r2SCAN run on monoclinic SnThCs2S4 (P2/m) finished: calculated direct gap Eg,dir = 1.922 eV
MACE-MPA-0 (machine-learned potential) run on orthorhombic W2NbZrN2 (Amm2) finished: lowest ω_opt(Γ) (< 0 if imaginary) = -46.34 cm⁻¹
r²SCAN+D3(BJ) run on BeGePAs (I212121) finished: calculated direct gap Eg,dir = 1.420 eV
SevenNet-0 (machine-learned potential) run on MgLu2GeO6 (R3), -2.4% biaxial strain in the (0001) plane finished: strain energy per atom = 14.71 meV atom⁻¹, mean in-plane stress σ∥ (positive = tensile) = -8.678 GPa
ωB97X run on trigonal Al2Mg2Te4Se (P-3m1), uniaxial strain ε = -0.5% along [1-100] finished: calculated energy band gap = 5.73 eV
HSE06 run on GaAl3As4 (P3m1), on the lattice of InAl3As4 finished: calculated direct gap Eg,dir = 1.607 eV [experimental value: unstrained Ga0.25Al0.75As (alloy, F-43m): smallest direct gap 2.42 eV (300 K, Schottky barrier photoresponse)]
WC run on Ba2O (P4/nmm) finished: electronic DOS in a window of about ±0.2 eV centered on the Fermi energy = 0.683 states/eV per atom
PBEsol+D3(BJ) run on orthorhombic KRbBr2F2 (Cmcm) finished: atomic volume = 23.6 Å3/atom
HSE12s run on NiAs-type AlP, at 4 GPa finished: lowest ω_opt(Γ) (< 0 if imaginary) = 203.4 cm⁻¹
evGW0@r²SCAN run on trigonal GaKAsH (P3m1) finished: calculated energy band gap = 2.33 eV
r2SCAN run on hexagonal MoP (P-6m2), +1% (11-20) biaxial strain (remark: without LO-TO splitting) finished: highest phonon wavenumber at q = 0 (without LO–TO splitting) = 402 cm⁻¹ [experimental value: unstrained MoP (P-6m2): highest zone-centre phonon 409 cm⁻¹ (single crystal, Raman at room temperature)]
HSE06 run on cubic Pd2HfMg (Fm-3m) finished: lowest ω_opt(Γ) (< 0 if imaginary) = 96.89 cm⁻¹